According to SevenNet-l3i5 (machine-learned potential), Cl substituting for Se in HgZnSe2 [P-4m2] (1 in 16) has a substitution energy E_sub of -0.47 eV.
According to PET-OMat-S (machine-learned potential), monoclinic Ag3RbSe2 [#12] has a volume per atom of 25.9 Å³ per atom. When Ag3RbSe2 (C2/m) is measured, the volume is 24.75 Å³/atom (diffraction).
At the HSE06 level, W incorporated on the Pt sublattice (site 1 of 2) in D0c AlPt3 (substitution level 1/24) shows a substitution energy E_sub of 1.37 eV.
At the PBEsol level, the (100) surface of orthorhombic CuGdO3 [#62] (d_slab = 9.4 Å) shows a magnetization M of 1.40 Bohr magnetons per atom.
At the HISS level, Bi substituting for Sb (3-fold site) in BaSb3 [C2/m] (1 in 24) shows a density of states within about 0.4 eV of the Fermi energy of 0.075 states/eV per atom.
According to optPBE-vdW, Zn on a lattice site in hcp Ru (substitution level 1/36) has a density of states within about 0.4 eV of the Fermi energy of 0.848 states/eV per atom.
At the PBEsol+DMFT level, the (100) surface of BaNiAuP [P4/nmm] (3.9 Å film) shows a largest local d moment surviving at long times in the paramagnet of 0.047 μB and a largest instantaneous d-shell moment m_inst of 0.979 μB.
According to r2SCAN+rVV10, the (010) surface of monoclinic Ni3PtSi4 [#11] (d_slab = 8.5 Å) has a density of states within about 0.2 eV of the Fermi energy of 0.304 states/eV per atom.
At the HSE06 level, a sheet of Cr2PdTe6 (remark: doubtful: the moment doesn't fit the electron count, so bands are partly filled on this k-mesh) shows a calculated HOMO-LUMO gap of 0.000 eV and a largest on-site spin moment of 3.269 μB.
According to optB88-vdW, triclinic Mo6Zr2S15Cl [#1] has a density of states within about 0.4 eV of the Fermi energy of 0.268 states/eV per atom.
At the AM05 level, a neutral La vacancy in LaPd4Ag2 [I4/mmm] (28-atom cell, from the pure elements) (remark: doubtful: it includes the strain energy of another functional's geometry) shows a formation energy E_f of 5.60 eV.
At the DD-RSH-CAM level, a neutral vacant Os site in rhombohedral OsLi4H6 [#167] (44-atom host supercell) (remark: doubtful) shows a calculated widest band gap in the vicinity of the Fermi level of 2.437 eV and a calculated HOMO-LUMO gap of 2.437 eV.
According to r2SCAN, a neutral vacant Pt site in hexagonal PtRu [#187] (36-atom host supercell) has an average outward displacement of the defect's nearest neighbors of -0.070 Å and a displacement d_max of the most displaced host atom of 0.094 Å.
According to r2SCAN, the (100) surface of tetragonal Ag8Pd [#139] (d_slab = 8.6 Å) has a surface energy γ of 1.12 J m-2.
According to HSE06, Cu substituting for Ni (next to 5 Ge, 3 Ni, 1 Pd and 1 Si) in Pd4Ni4Ge5Si3 [Pm] (1 in 8) has a density of states within about 0.4 eV of the Fermi energy of 0.243 states/eV per atom.
At the r2SCAN level, the neutral H interstitial in monoclinic Al5As3Se3 [#6] (supercell size: 33 atoms, reference: pure elements) shows a formation energy E_f of 1.52 eV.
At the r2SCAN-L level, a neutral vacant Te site (site 5 of 6) in monoclinic Ge3BiGaTe6 [#8] (33-atom host supercell) shows a density of states within about 0.4 eV of the Fermi energy of 0.336 states/eV per atom.
At the r2SCAN level, cubic Cr [#223] shows a calculated electronic band gap of 0.00 eV. Experiment gives Cr (bcc, Im-3m) a band gap of 0 eV (a metal, no gap).
At the LDA level, Cu incorporated on the Zn sublattice in tetragonal ordered Mg0.25Hg0.25Zn0.5Se [#121] (substitution level 1/8) (remark: doubtful: it includes the strain energy of another functional's geometry) shows a substitution energy E_sub of 1.67 eV.
At the r2SCAN level, the (010) surface of monoclinic Al2In3NP4 [#8] (d_slab = 7.8 Å) shows an EA of 3.89 eV.
At the r2SCAN+rVV10 level, monoclinic ordered W0.25Mo0.75P1.5Sb0.25As0.25 [#8] shows a density of states within about 0.4 eV of the Fermi energy of 0.194 states/eV per atom.
At the r2SCAN level, a neutral vacant Al site (next to 4 As) in tetragonal Al3PAs2 [#119] (supercell size: 30 atoms, reference: pure elements) shows a formation energy E_f of 4.61 eV.
According to r2SCAN+rVV10, the (110) surface of HfZrTi2N4 [P4mm] (6.6 Å film) has a work function φ of 2.38 eV.
According to r2SCAN+SOC, a neutral vacant Sr site in tetragonal IrLaCaSr2 [#123] (supercell size: 30 atoms, reference: pure elements) (remark: doubtful: it includes the strain energy of another functional's geometry) has a formation energy E_f of 1.24 eV.